Crystal  Symmetry  Case  Method  Remark  Calculated band gap [eV]  observed
Mo$_{2}$C  P$\bar{3}$1m  (10$\bar{1}$0) facet, 18.0 Å thin film  HSE06  -  0.00  bulk Mo2C (hexagonal, L'3 type, P63/mmc): band gap = 0 eV (a metal, no gap)
Y$_{5}$LuRu$_{4}$Ni$_{2}$  I4/mmm  -  HISS  -  0.00  -
Rh$_{8}$Sn  I4/mmm  (110) facet, 11.5 Å thin film  HSE06  -  0.00  -
Pd$_{3}$Zn$_{2}$O$_{8}$  C2/m  -  LMBJ  -  2.21  -
Ag$_{8}$SbAsP  C2  -  HSEsol+SOC  -  0.00  -
YIrPtSi$_{2}$  P4/nmm  (100) facet, 4.1 Å thin film  r2SCAN  -  0.00  -
HfTiTaPd  P4mm  (110) facet, 4.6 Å thin film  HISS  -  0.00  -
AuAl  Pnma  (100) facet, 15.5 Å thin film  r2SCAN+SOC  -  0.00  bulk AuAl (monoclinic B31, P21/m): band gap = 0 eV (metallic, no gap)
SnGeSeTe  R3m  (11-20) surface, 6.3 Å film  HSEsol  -  0.94  -
WRh$_{8}$  I4/mmm  -  HSE06  -  0.00  -
VO$_{2}$  P$\bar{1}$  (100) facet, 13.8 Å thin film  r2SCAN  doubtful: the gap is so narrow that the bands may be crossed or inverted  0.13  bulk VO2 (P-1): band gap = 0.6 eV (infrared micro-reflectance and micro-ellipsometry)
Sr2PbF6  Immm  -  HSE06  -  6.36  -